First-principles data

Task: estimate the OFR2 result for hexagonal ZrTiGe (space group P-62m, no. 189) (remark: doubtful: it includes the strain energy of another functional's geometry).
Answer: formation energy from the elements -0.55 eV atom⁻¹

Q: What does DFT (PBEsol) give for neutral interstitial strontium in hexagonal SrCuGe (space group P63/mmc, no. 194) (pure-element reservoirs, 24-atom supercell) (remark: doubtful)?
A: The E_f is 2.64 eV.

Task: estimate the PET-OMAD-S (machine-learned potential) result for tetragonal ordered ZrIn0.5Al0.5 (space group P4/mmm, no. 123).
Answer: lowest zone-center optical phonon frequency (negative if imaginary) 101.4 cm-1

Task: estimate the MVS result for rhombohedral TiGaF6 (space group R-3, no. 148).
Answer: highest spin magnetic moment among all atomic sites 0.904 Bohr magnetons

Q: What does r2SCAN meta-GGA give for a neutral Hf-on-Pt antisite in HfPtSi2 (space group Pmn21) (32-atom cell, from the pure elements) (remark: doubtful: a reported test of magnetic order or of stability may not show what is said of it)?
A: The E_f is 1.04 eV.

Task: estimate the HSE06 hybrid DFT result for a neutral Zn vacancy (site 2 of 2) in MgCdZn6O8 (space group P3m1) (32-atom cell).
Answer: calculated widest DOS gap near the Fermi level EF 1.387 eV, calculated E_LUMO − E_HOMO 0.420 eV, total spin magnetic moment of the cell 2 Bohr magnetons and highest spin magnetic moment among all atomic sites 0.609 Bohr magnetons

Q: What does DFT-LDA give for the (100) face of orthorhombic CdAs2 (space group Pna21, no. 33) (10.3 Å thin film)?
A: The calculated smallest direct gap is 1.167 eV.

Task: estimate the r²SCAN+rVV10 result for the (11-20) face of rhombohedral IrRhNi2Al4 (space group R-3m, no. 166) (8.3 Å thin film).
Answer: D(E) averaged from about 0.2 eV below to about 0.2 eV above EF 0.366 states/eV per atom

Q: What does LAK give for cubic B4As3P (space group P-43m, no. 215)?
A: The reciprocal of the direction-averaged inverse hole effective mass is 0.241 m_0, the median energy of optical excitations is 6.317 eV and the enthalpy of mixing ΔH_mix from the F-43m end members BP and BAs is 14.43 meV per atom.

Q: What does DFT (PBEsol) give for monoclinic ordered Hf0.25Zr0.75PdGe (space group Cm, no. 8)?
A: The formation energy from the elements is -0.87 eV atom⁻¹.

Task: estimate the BEEF-vdW result for Zn substituting for Ag in a sheet of Ag2HfCl6 (1 in 8).
Answer: VBM depth below vacuum 4.62 eV

Task: estimate the r2SCAN meta-GGA result for neutral copper on the strontium site in α-Sr2CuB2O6 (pure-element reservoirs, 44-atom supercell).
Answer: E_f 7.06 eV

Q: What does PET-OMAD-S (machine-learned potential) give for the (11-20) face of trigonal ordered CsYS1.5Te0.5 (space group P3m1, no. 156) (4.1 Å thin film)?
A: The surface energy is 0.35 J m-2.

Q: What does PBEsol+DMFT give for FeCo4Pt5 (space group Pmmm)?
A: The maximum PM-phase persistent d-shell moment is 2.552 Bohr magnetons and the largest unscreened (instantaneous) d-shell local moment is 2.803 Bohr magnetons.

In the lab, SiC (24-layer polytype, R3m) shows a volume of 10.37 Å³/atom (diffraction).
Q: What does r2SCAN meta-GGA give for tetragonal SiC (space group P42/mnm, no. 136)?
A: The volume is 10.7 Å³/atom.

As measured, Cd0.25Zn0.75Se (alloy, F-43m) has a band gap of 2.46 eV (film, 15 K, photoluminescence).
Q: What does r2SCAN meta-GGA give for a neutral zinc monovacancy (site 1 of 2) in orthorhombic ordered Cd0.25Zn0.75Se (space group Pmm2, no. 25) (32 atoms per supercell) (remark: doubtful: the moment doesn't fit the electron count, so bands are partly filled on this k-mesh)?
A: The calculated widest DOS gap near the Fermi level EF is 1.516 eV and the calculated E_LUMO − E_HOMO is 0.000 eV.